Computed values

Crystal & Space group & Case & Theory & Result & expt. \\
\hline
Pd$_{2}$GeSi & P2$_{1}$/m, monoclinic & - & PBE & mass density 8.207 g cm⁻³; average nearest-neighbor distance 2.479 Å; unit-cell edge length a 5.722 Å; b lattice parameter 3.519 Å; lattice parameter c 6.301 Å; conventional-cell β 90.02 degrees & - \\
GeSn$_{2}$N$_{4}$ & Pm, monoclinic & - & PBE & mass density 5.633 g cm⁻³; average nearest-neighbor distance 1.956 Å; unit-cell edge length a 8.575 Å; b lattice parameter 3.342 Å; lattice parameter c 8.617 Å; conventional-cell β 119.1 degrees & - \\
YIn$_{3}$N$_{4}$ & Pm$\bar{3}$m, cubic & - & PBE & mass density 7.478 g cm⁻³; average nearest-neighbor distance 2.386 Å; unit-cell edge length a 4.772 Å; average nearest-neighbor distance at the 6-coordinate In site 2.386 Å & - \\
Fe3Sn & Pm-3m & - & PBE & mass density 8.582 g cm⁻³; average nearest-neighbor distance 2.695 Å; unit-cell edge length a 3.812 Å; average nearest-neighbor distance at the 12-coordinate Sn site 2.695 Å & - \\
zinc-blende InP & F-43m & +1% biaxial strain in the (001) plane & PBE & mass density 4.521 g cm⁻³; average nearest-neighbor distance 2.591 Å; distance from phosphorus to the closest atom in its first coordination shell 2.591 Å; longest P–neighbour distance in the first coordination sphere 2.591 Å; relative change in the (001) interplanar spacing -1.061 % & unstrained InP (zincblende, F-43m): density 4.78 g/cm³ \\
Y$_{2}$AlInN$_{4}$ & Cm, monoclinic & - & PBE & mass density 5.919 g cm⁻³; average nearest-neighbor distance 2.180 Å; unit-cell edge length a 10.94 Å; b lattice parameter 3.251 Å; lattice parameter c 5.953 Å; conventional-cell β 95.32 degrees & - \\
KScZr$_{2}$O$_{6}$ & I$\bar{4}$2m, tetragonal & - & PBEsol & mass density 4.769 g cm⁻³; average nearest-neighbor distance 2.152 Å; unit-cell edge length a 5.529 Å; lattice parameter c 8.258 Å; average nearest-neighbor distance at the 6-coordinate Zr site 2.083 Å & - \\
In$_{2}$O$_{3}$ & Pnma, orthorhombic & - & PBEsol & mass density 7.768 g cm⁻³; average nearest-neighbor distance 2.138 Å; unit-cell edge length a 5.717 Å; b lattice parameter 3.169 Å; lattice parameter c 13.11 Å; smallest separation between any indium atom and another atom 2.095 Å & In2O3 (cubic, Tl2O3 type, Ia-3): density 7.143 g/cm³ \\
CaLa$_{2}$Cu$_{2}$O$_{6}$ & I4/mmm, tetragonal & - & PBEsol & mass density 6.521 g cm⁻³; average nearest-neighbor distance 2.099 Å; unit-cell edge length a 3.791 Å; lattice parameter c 19.17 Å; average nearest-neighbor distance at the 8-coordinate Ca site 2.464 Å & a = 3.834, c = 19.517 Å \\
In$_{2}$GaScN$_{4}$ & Pm, monoclinic & - & r2SCAN & mass density 5.827 g cm⁻³; average nearest-neighbor distance 2.042 Å; unit-cell edge length a 5.501 Å; b lattice parameter 3.445 Å; lattice parameter c 6.020 Å; conventional-cell β 90.14 degrees & - \\
kawazulite (Bi$_{2}$SeTe$_{2}$) & - & - & r2SCAN+D3(BJ) & mass density 7.584 g cm⁻³; average nearest-neighbor distance 3.052 Å; unit-cell edge length a 4.303 Å; lattice parameter c 30.82 Å; smallest separation between any bismuth atom and another atom 3.042 Å & density 7.5 g/cm³ (kawazulite), a = 4.307, c = 30.051 Å (tetradymite-type, ordered Te/Se layers, 300 K, hexagonal setting, powder XRD) \\
In2AlP3 & P3m1 & - & r2SCAN & mass density 4.048 g cm⁻³; average nearest-neighbor distance 2.455 Å; unit-cell edge length a 4.071 Å; lattice parameter c 9.991 Å; average nearest-neighbor distance at the 4-coordinate P site 2.496 Å & - \\
GeRuSi & F$\bar{4}$3m, cubic & - & PBEsol & mass density 7.040 g cm⁻³; average nearest-neighbor distance 2.491 Å; unit-cell edge length a 5.753 Å; average nearest-neighbor distance at the 4-coordinate Ge site 2.491 Å & - \\
RuCoPtSi6 & P-3m1 & P-3m1 order with 33% unlike pairs & PBEsol & mass density 6.730 g cm⁻³; average nearest-neighbor distance 2.349 Å; unit-cell edge length a 3.863 Å; lattice parameter c 19.99 Å & - \\
YMn2GeC & No. 63 & spins alternating (100) planes & PBEsol & mass density 6.848 g cm⁻³; average nearest-neighbor distance 2.083 Å & - \\
GaInBN$_{3}$ & P3m1, trigonal & - & rev-vdW-DF2 & mass density 5.391 g cm⁻³; average nearest-neighbor distance 1.930 Å; unit-cell edge length a 2.907 Å; lattice parameter c 19.98 Å; average nearest-neighbor distance at the 3-coordinate In site 2.300 Å & - \\
In$_{2}$GaAlN$_{4}$ & P3m1, trigonal & - & PBE & mass density 5.848 g cm⁻³; average nearest-neighbor distance 2.012 Å; unit-cell edge length a 3.370 Å; lattice parameter c 11.04 Å; average nearest-neighbor distance at the 4-coordinate N site 2.069 Å & - \\
rock salt LaAs & - & (001)-plane biaxial strain: -2.4% & PBE & mass density 6.232 g cm⁻³; average nearest-neighbor distance 3.022 Å; distance from arsenic to the closest atom in its first coordination shell 3.022 Å; longest As–neighbour distance in the first coordination sphere 3.119 Å; relative change in the (001) interplanar spacing 0.747 % & - \\
CSi$_{2}$ & Cm, monoclinic & - & PBEsol & mass density 2.914 g cm⁻³; average nearest-neighbor distance 1.905 Å; unit-cell edge length a 14.70 Å; b lattice parameter 3.232 Å; lattice parameter c 6.735 Å; conventional-cell β 103.7 degrees & - \\
double perovskite Ba$_{2}$ZnWO$_{6}$ & - & - & PBEsol & mass density 7.776 g cm⁻³; average nearest-neighbor distance 2.135 Å; unit-cell edge length a 8.090 Å; average nearest-neighbor distance at the 6-coordinate Zn site 2.115 Å & a = 8.118 Å (powder XRD) \\
TaNbC$_{2}$ & P2/m, monoclinic & - & PBEsol & mass density 11.26 g cm⁻³; average nearest-neighbor distance 2.222 Å & - \\
WSiC$_{2}$ & P3m1, trigonal & - & PBEsol & mass density 8.536 g cm⁻³; average nearest-neighbor distance 1.934 Å; unit-cell edge length a 3.093 Å; lattice parameter c 11.08 Å; average nearest-neighbor distance at the 4-coordinate W site 2.036 Å & - \\
Co$_{2}$Pd$_{2}$GeSi$_{3}$ & Pm, monoclinic & - & PBEsol & mass density 7.663 g cm⁻³; average nearest-neighbor distance 2.311 Å; unit-cell edge length a 5.363 Å; b lattice parameter 3.249 Å; lattice parameter c 6.064 Å; conventional-cell β 90.38 degrees & - \\
TlYSn$_{2}$O$_{6}$ & I$\bar{4}$2m, tetragonal & - & PBEsol & mass density 7.973 g cm⁻³; average nearest-neighbor distance 2.169 Å; unit-cell edge length a 5.595 Å; lattice parameter c 8.338 Å; average nearest-neighbor distance at the 12-coordinate Tl site 2.891 Å & - \\
Sr$_{2}$PbRuO$_{6}$ & I4/m, tetragonal & - & PBE & mass density 6.642 g cm⁻³; average nearest-neighbor distance 2.131 Å; unit-cell edge length a 5.797 Å; lattice parameter c 8.621 Å; average nearest-neighbor distance at the 6-coordinate Pb site 2.321 Å & - \\
LaGaAlSb$_{3}$ & P3m1, trigonal & - & PBEsol & mass density 4.929 g cm⁻³; average nearest-neighbor distance 2.737 Å; unit-cell edge length a 4.430 Å; lattice parameter c 11.91 Å; average nearest-neighbor distance at the 4-coordinate La site 3.080 Å & - \\
B32 LiGa & - & - & PBEsol & mass density 4.371 g cm⁻³ & - \\
TiMoCu6 & Pmm2 & - & r2SCAN & mass density 8.646 g cm⁻³; average nearest-neighbor distance 2.521 Å; unit-cell edge length a 4.221 Å; b lattice parameter 5.580 Å; lattice parameter c 4.282 Å; average nearest-neighbor distance at the 12-coordinate Mo site 2.618 Å & - \\
ZrTa$_{2}$C$_{3}$ & C2/m, monoclinic & - & r2SCAN & mass density 11.57 g cm⁻³; average nearest-neighbor distance 2.248 Å; unit-cell edge length a 5.558 Å; b lattice parameter 9.622 Å; lattice parameter c 5.569 Å; conventional-cell β 109.5 degrees & - \\
Ti4C3N & Pm-3m & -0.8% biaxial strain in the (001) plane & PBEsol & mass density 5.213 g cm⁻³; average nearest-neighbor distance 2.118 Å; distance from nitrogen to the closest atom in its first coordination shell 2.118 Å; longest N–neighbour distance in the first coordination sphere 2.143 Å; relative change in the (001) interplanar spacing 0.359 % & - \\
GdAg$_{3}$Si$_{2}$ & P6/mmm, hexagonal & - & PBEsol & mass density 8.136 g cm⁻³; average nearest-neighbor distance 2.699 Å; unit-cell edge length a 5.574 Å; lattice parameter c 4.073 Å; average nearest-neighbor distance at the 18-coordinate Gd site 3.374 Å & - \\
Cd$_{2}$HgF$_{6}$ & C2/m, monoclinic & - & PBEsol & mass density 7.387 g cm⁻³; average nearest-neighbor distance 2.340 Å; unit-cell edge length a 6.672 Å; b lattice parameter 11.56 Å; lattice parameter c 6.672 Å; conventional-cell β 109.5 degrees & - \\